First-principles data

At the PET-OMAD-S (machine-learned potential) level, IrIn6 (P4/mmm, No. 123) (biaxially strained by -3% in the (001) plane) (remark: without LO-TO splitting) shows a maximum zone-center phonon frequency (no LO-TO splitting) of 176 cm⁻¹. At the r²SCAN level, SrO2 (Cmcm, No. 63) (fixed CaO2 cell) (remark: without LO-TO splitting) shows a maximum zone-center phonon frequency (no LO-TO splitting) of 923 cm⁻¹. As measured, unstrained SrO2 (I4/mmm) has a highest zone-centre phonon of 865 cm⁻¹ (powder, Raman). According to CHGNet 0.3.0 (machine-learned potential), ZnPd2Cu (Fm-3m) (+1.6% biaxial strain in the (110) plane) (remark: without LO-TO splitting) has a maximum zone-center phonon frequency (no LO-TO splitting) of 162 cm⁻¹. According to r²SCAN, MgCuAl4 (C2/m) (remark: without LO-TO splitting) has a maximum zone-center phonon frequency (no LO-TO splitting) of 355 cm⁻¹. At the GGA-PBEsol level, Ti6Nb2VZn3 (Cmmm, No. 65) (biaxially strained by +2.4% in the (001) plane) (remark: without LO-TO splitting) shows a maximum zone-center phonon frequency (no LO-TO splitting) of 252 cm⁻¹. According to GGA-PBEsol, ordered SnS1.5Se0.5 (Ima2, No. 46) (biaxially strained by -2% in the (001) plane) (remark: without LO-TO splitting) has a maximum zone-center phonon frequency (no LO-TO splitting) of 312 cm⁻¹. At the SevenNet-l3i5 (machine-learned potential) level, CuAl2-type Ta2Ni (remark: without LO-TO splitting) shows a maximum zone-center phonon frequency (no LO-TO splitting) of 305 cm⁻¹. At the GGA-PBEsol level, Ba2CuAl7 (P-4m2, No. 115) (remark: without LO-TO splitting) shows a maximum zone-center phonon frequency (no LO-TO splitting) of 347 cm⁻¹. According to HSE, CdZn3Hg2S5Se (Cm) (+1.2% biaxial strain in the (001) plane) (remark: without LO-TO splitting) has a maximum zone-center phonon frequency (no LO-TO splitting) of 311 cm⁻¹. According to r²SCAN, Zn3Al2S5Se (R3, No. 146) (biaxially strained by -0.5% in the (0001) plane) (remark: without LO-TO splitting) has a maximum zone-center phonon frequency (no LO-TO splitting) of 439 cm⁻¹. According to r²SCAN, RbHS (Cmcm, No. 63) (4.5 GPa) (remark: without LO-TO splitting) has a maximum zone-center phonon frequency (no LO-TO splitting) of 2702 cm⁻¹. According to BEEF-vdW, CaZnGa2Al (I-4m2, No. 119) (remark: without LO-TO splitting) has a maximum zone-center phonon frequency (no LO-TO splitting) of 259 cm⁻¹. According to vdW-DF3-opt1, Sr2PtH4 (I4/mmm, No. 139) (ε_biax = +2% in the (001) plane, all other strains zero) (remark: without LO-TO splitting) has a maximum zone-center phonon frequency (no LO-TO splitting) of 1986 cm⁻¹. At the GGA-PBEsol level, ordered KLi2As0.5Sb0.5 (Pmm2, No. 25) (remark: without LO-TO splitting) shows a maximum zone-center phonon frequency (no LO-TO splitting) of 431 cm⁻¹. At the PET-MAD-S 1.6 (machine-learned potential) level, Rb2Li2SeTe (P4mm) (remark: without LO-TO splitting) shows a maximum zone-center phonon frequency (no LO-TO splitting) of 331 cm⁻¹. At the BLYP level, KAgSnF6 (P312, No. 149) (remark: without LO-TO splitting) shows a maximum zone-center phonon frequency (no LO-TO splitting) of 491 cm⁻¹. According to HSE, InBi (P4/nmm, No. 129) (biaxially strained by +1.6% in the (001) plane) (remark: without LO-TO splitting) has a maximum zone-center phonon frequency (no LO-TO splitting) of 123 cm⁻¹. According to GGA-PBEsol, ScRuNiIn (F-43m, No. 216) (remark: without LO-TO splitting) has a maximum zone-center phonon frequency (no LO-TO splitting) of 238 cm⁻¹. According to PET-OMat-S (machine-learned potential), MgZrAuZn (F-43m, No. 216) (remark: without LO-TO splitting) has a maximum zone-center phonon frequency (no LO-TO splitting) of 236 cm⁻¹. At the GGA-PBEsol level, CdV2Te4 (C2/m) (remark: without LO-TO splitting) shows a maximum zone-center phonon frequency (no LO-TO splitting) of 247 cm⁻¹. At the GGA-PBEsol level, Nb3V3C2N4 (P3m1) (remark: without LO-TO splitting) shows a maximum zone-center phonon frequency (no LO-TO splitting) of 709 cm⁻¹. According to PET-MAD-S 1.6 (machine-learned potential), In2B5N6P (R3m, No. 160) (fixed Ga2B5N6P cell) (remark: without LO-TO splitting) has a maximum zone-center phonon frequency (no LO-TO splitting) of 1424 cm⁻¹. According to PBEsol+SOC, ordered Ge0.125Si0.875 (Cm, No. 8) (remark: without LO-TO splitting) has a maximum zone-center phonon frequency (no LO-TO splitting) of 501 cm⁻¹. At the GGA-PBEsol level, Sr2PdH4 (I4/mmm) (remark: without LO-TO splitting) shows a maximum zone-center phonon frequency (no LO-TO splitting) of 1765 cm⁻¹.